First-principles data

ZrNbGe [I4/mmm] | r2SCAN | resistivity ρ at 300 K: 18 μΩ cm
TiV4B4P3 [P-6m2] | r2SCAN | resistivity ρ at 300 K: 22 μΩ cm
ZrNi2Si2 [I4/mmm] | r2SCAN | resistivity ρ at 300 K: 12 μΩ cm
SrPdN [P42/mmc] | PBEsol | resistivity ρ at 300 K: 6 μΩ cm
LiMg2Ag [Fm-3m] | r2SCAN | resistivity ρ at 300 K: 5 μΩ cm
Pd3InSnS2 [R-3m] | r2SCAN | resistivity ρ at 300 K: 51 μΩ cm
AuIn2 [Fm-3m] | PBEsol | resistivity ρ at 300 K: 8 μΩ cm; vs expt.: resistivity 8 μΩ cm (295 K, quoted from Jan et al.)
SrN2 [I4/mmm] | PBEsol | resistivity ρ at 300 K: 13 μΩ cm
InPb [P4/nmm] | r2SCAN | resistivity ρ at 300 K: 26 μΩ cm
CaIn2 [P63/mmc] | r2SCAN | resistivity ρ at 300 K: 32 μΩ cm
MgZrRh2 [Fm-3m] | r2SCAN | resistivity ρ at 300 K: 10 μΩ cm
CaPd2P2 [I4/mmm] | r2SCAN | resistivity ρ at 300 K: 20 μΩ cm
Pd3HgTlPb [P-6m2] | r2SCAN | resistivity ρ at 300 K: 18 μΩ cm
TiTaOs2 [Fm-3m] | PBEsol | resistivity ρ at 300 K: 43 μΩ cm
CdI2-type NiTe2 | r2SCAN | resistivity ρ at 300 K: 26 μΩ cm
LiNi2Sn2 [P-6m2] | r2SCAN | resistivity ρ at 300 K: 9 μΩ cm
ScNiSn [F-43m] | r2SCAN | resistivity ρ at 300 K: 38 μΩ cm
Nb2SnB [P6_3/mmc] | r2SCAN | resistivity ρ at 300 K: 22 μΩ cm
Sc3Be2Si2As [P-6m2] | r2SCAN | resistivity ρ at 300 K: 24 μΩ cm
Ti4AlGeC2 [P-6m2] | r2SCAN | resistivity ρ at 300 K: 18 μΩ cm
GaHf2GeTe2 [P-4m2] | r2SCAN | resistivity ρ at 300 K: 21 μΩ cm
La2Cd3Sn [P3m1] | PBEsol | resistivity ρ at 300 K: 53 μΩ cm
WRe4N [P3m1] | PBEsol | resistivity ρ at 300 K: 32 μΩ cm
SrAl2H2 [P-3m1] | PBEsol | resistivity ρ at 300 K: 26 μΩ cm